- ScZnRhO4 [Imma], biaxially strained by +1.5% in the (100) plane: PBEsol (remark: doubtful) average high-frequency dielectric constant 6.226, polarization-averaged long-wavelength refractive index 2.495
- Co2C (dicobalt carbide) [Pnnm]: HSE06 cell volume per atom 8.6 Å3/atom [experiment: volume 9.38 Å³/atom (diffraction)]
- In5AlAs3Bi3 [P3m1], under uniaxial strain of -2% in the [11-20] direction: r2SCAN cell volume per atom 32.0 Å3/atom
- TaMoRhPt [Pmmm]: BEEF-vdW ΔH_f -0.44 eV atom⁻¹